In the lab, unstrained Bi (R-3m) shows a volume of 35.07 Å³/atom (78 K, diffraction). We ran DFT-PBEsol on rhombohedral Bi [R-3m] (-0.5% biaxial strain in the (0001) plane) and found that its volume per atom is 34.3 Å3/atom.
We ran RPBE on Cu2Te (copper(I) telluride) [Fm-3m, cubic] (remark: doubtful) and found that its density of states N(E) averaged over approximately EF ± 0.2 eV is 0.046 states/eV per atom.
We ran MACE-MPA-0 (machine-learned potential) on ScYSi2O7 [C2, monoclinic] and found that its volume per atom is 12.5 Å3/atom.
We ran DFT-PBEsol on AlGa [P4/mmm] (at 2 GPa) and found that its density of states N(E) averaged over approximately EF ± 0.2 eV is 0.384 states/eV per atom and its Fermi velocity averaged over the Fermi surface is 14.64 10⁵ m/s.
When SrCuPt [Imma, orthorhombic] is calculated with DFT-PBE, the density of states N(E) averaged over approximately EF ± 0.2 eV is 0.262 states/eV per atom.
When LaYO3 (lanthanum yttrium oxide) [P-3m1, trigonal] ((0001) plane strained biaxially by -1.5%) is calculated with DFT-PBEsol, the unit-cell edge length a is 3.720 Å, the c lattice constant is 12.04 Å, the D_calc is 6.350 g/cm³, the mean nearest-neighbour distance is 2.314 Å, the shortest O nearest-neighbour distance is 2.221 Å and the longest O bond length in the first coordination shell is 3.144 Å.
When BaHF (barium hydride fluoride) [F-43m, cubic] is calculated with DFT (LDA), the directionally averaged hole effective mass (harmonic mean) is 5.595 m_e, the G_VRH is 24.78 GPa, the E_VRH is 64.06 GPa, the C11 is 79.41 GPa and the C12 is 37.49 GPa.
When IrIn6Si2O8 [Fm-3m, cubic] ((001) in-plane biaxial strain of -3.6%, no out-of-plane cell relaxation) is calculated with revTPSS (remark: doubtful), the density of states N(E) averaged over approximately EF ± 0.4 eV is 0.144 states/eV per atom.
When LiScNb2O6 [P4/mmm, tetragonal] is calculated with DFT-PBE, the E_f is -2.42 eV/atom.
When TlCaBr3 [Pm-3m] is calculated with DFT (LDA), the directionally averaged hole effective mass (harmonic mean) is 1.444 m_e.
When MnPtAs [P4_2/mmc, tetragonal] (lattice parameters set to MnPtSb values) is calculated with DFT-r2SCAN, the net spin moment is 1.58 μB per atom.
We ran PBE+D3(BJ) on Ga4TeSe2S [P3m1, trigonal] and found that its lowest zone-centre optic mode frequency (negative when imaginary) is 16.53 1/cm.
We ran DFT (LDA) on SnGe6C [P3m1, trigonal] (+2% strain applied along the [0001] axis) and found that its density of states N(E) averaged over approximately EF ± 0.2 eV is 0.053 states/eV per atom, its total energy per atom referenced to zero strain is 4.561 meV per atom and its uniaxial tensile stress (negative in compression) is 3.533 GPa.
When cubic cesium antimonide (under uniaxial strain of +2.4% in the [110] direction, other dimensions fixed) is calculated with PET-OMAD-S (machine-learned potential), the total energy per atom referenced to zero strain is 0.888 meV per atom and the uniaxial tensile stress (negative in compression) is 0.350 GPa.
When ordered Sn0.5Ge0.5O2 [R-3m, rhombohedral] is calculated with DFT-r2SCAN, the E_f is -1.50 eV/atom.
When HfSnS4 [Cmmm] (-2.4% biaxial strain in the (001) plane) is calculated with DFT-r2SCAN, the unit-cell edge length a is 8.293 Å, the lattice parameter b is 8.415 Å, the c lattice constant is 3.817 Å, the D_calc is 5.305 g/cm³, the mean nearest-neighbour distance is 2.508 Å and the shortest S nearest-neighbour distance is 2.505 Å.